* ordered Ta0.5Nb0.5 in Cmmm: RPBE density of states within about 0.2 eV of the Fermi energy 1.380 states/eV per atom, mean Fermi speed 5.423 10⁵ m/s
* rhombohedral LiNbO3 in R3c: GGA-PBEsol (remark: without LO-TO splitting) ω_max(Γ) 877 cm-1 [lab value: LiNbO3 (R-3): highest zone-centre phonon 738 cm⁻¹ (powder, Raman scattering)]
* Ni3Cu3In2 in R3m, at 3 GPa: r²SCAN density of states within about 0.2 eV of the Fermi energy 0.507 states/eV per atom
* Mn2As in P4/nmm, spins ferromagnetic: GGA-PBEsol theoretical energy band gap 0.00 eV
* Ti3Pt3GeSi2 in P-6: GGA-PBE E_f -0.90 eV per atom
* diamond-cubic Ge in Fd-3m: HSE06 theoretical energy band gap 0.31 eV
* CdMnAsCl in R3m, (10-10) biaxial strain, ε = +2%: PET-OMat-S (machine-learned potential) (remark: not the ground state) strain energy E_s 2.091 meV per atom, average in-plane stress (tensile positive) 0.623 GPa
* Co2OS in P3m1: MACE-MPA-0 (machine-learned potential) (remark: doubtful: it relaxed to a cell whose proportions differ from the given one's by over 8%) second-order elastic constant C44 21.80 GPa, VRH Poisson's ratio 0.364, longitudinal wave velocity of the polycrystalline aggregate 4.652 km s⁻¹, transverse sound velocity v_t of the polycrystalline aggregate 2.149 km s⁻¹, Debye temperature from elastic constants 293.0 K
* ordered Al0.5Ga0.5N in P3m1, (11-20) biaxial strain, ε = -2%: HSE06@PBE theoretical minimum direct energy gap 4.404 eV
* L12-ordered CuPt3, shear strain of +1.2% between the [110] and [001] directions: GGA-PBEsol (remark: doubtful) mean Fermi speed 4.031 10⁵ m/s
* ordered Hf0.8Zr0.2N in I4/mmm: r²SCAN unit-cell parameter a 3.198 Å, lattice parameter c 22.68 Å, mass density 12.53 g/cm³, average nearest-neighbour interatomic distance 2.251 Å, shortest Hf nearest-neighbour distance 2.244 Å, longest Hf bond length in the first coordination shell 2.272 Å
* tin niobium telluride SnNb2Te6, atomically thin sheet: GGA-PBEsol work function φ 4.73 eV
* K3As in P63/mmc, on the lattice of K3P: LDA incompressibility 23 GPa
* ScTeCl, atomically thin sheet, uniaxial ΔL/L_0 = +3.6% along the in-plane direction orthogonal to a shortest lattice vector: r²SCAN CBM depth below vacuum 4.88 eV
* rutile-type CaBr2, under uniaxial strain of +2% in the [110] direction, other dimensions fixed: GGA-PBEsol mean electronic dielectric constant ε_∞ 3.210, isotropically averaged refractive index n(λ → ∞) 1.792
* hexagonal diamond Si in P63/mmc: r2SCAN+rVV10 (remark: doubtful) VRH shear modulus G 67.26 GPa, VRH-averaged elastic modulus E 164.4 GPa, VRH Poisson's ratio 0.222, calculated Vickers hardness (empirical relation) 10.16 GPa, longitudinal wave velocity of the polycrystalline aggregate 8.997 km s⁻¹, transverse sound velocity v_t of the polycrystalline aggregate 5.380 km s⁻¹ [lab value: Si (Fd-3m): shear modulus 64.1 GPa, Young's modulus 165 GPa (bulk), Poisson's ratio 0.27 (single crystal, in (100) plane), Vickers hardness 11.7 GPa (175 g load), longitudinal speed of sound 9050 m/s (average value), transverse speed of sound 5.33 km/s]
* SiC in P-6m2: GGA-PBEsol mass density 3.721 g/cm³, average nearest-neighbour interatomic distance 2.081 Å, unit-cell parameter a 2.837 Å, lattice parameter c 2.567 Å, minimum pair distance r_min around Si sites 2.081 Å [lab value: SiC (moissanite, P63mc): density 3.22 g/cm³ (single crystal)]
* ordered Sc0.25Ga0.75N in Pm-3m, (110) biaxial strain, ε = +0.5%: GFN1-xTB (tight binding) V/N 9.8 Å3/atom
* tetragonal BaO2 in I4/mmm: LAK electron effective mass m* 0.58 m_0
* InGaAsSb in R3m: GGA-PBE V/N 29.8 Å3/atom
* W-Nb compound W2Nb in Fmmm: LDA theoretical energy band gap 0.00 eV
* Ge2HfZrO6 in P4/mmm: MACE-MPA-0 (machine-learned potential) lowest zone-centre optic mode frequency (negative when imaginary) -253.1 cm-1
* α-quartz GeO2 in P3221: HSE06@PBE theoretical energy band gap 4.86 eV [lab value: band gap 6.6 eV (hexagonal, quartz type)]
* Pd4GePb in P-6m2: SevenNet-l3i5 (machine-learned potential) lowest zone-centre optic mode frequency (negative when imaginary) 12.22 cm-1
* double perovskite Cs2CuBiCl6: rev-vdW-DF2 V/N 29.3 Å3/atom
* TiNiGeSi in Pm, +3% strain applied along the [100] axis: GGA-PBE V/N 14.7 Å3/atom
* Tl2SiF6 in Fm-3m: HSE06@PBE theoretical energy band gap 6.03 eV
* bixbyite In2O3: LDA (remark: doubtful) m_h* (harmonic average over directions) 7.996 m_0
* indium arsenide InAs in Pa-3: r2SCAN+rVV10 V/N 25.8 Å3/atom [lab value: InAs (F-43m): volume 27.79 Å³/atom (diffraction)]
* InGa3Se2S2 in P3m1, +3.6% (10-10) biaxial strain, out-of-plane dimension fixed: HSE06@PBE theoretical energy band gap 1.32 eV
* zinc-blende ZnTe: PBE+D3(BJ) V/N 28.2 Å3/atom [lab value: volume 28.22 Å³/atom (diffraction)]
* Ca2ScNbO6 in P4/mmm: SevenNet-0 (machine-learned potential) E_f -2.97 eV per atom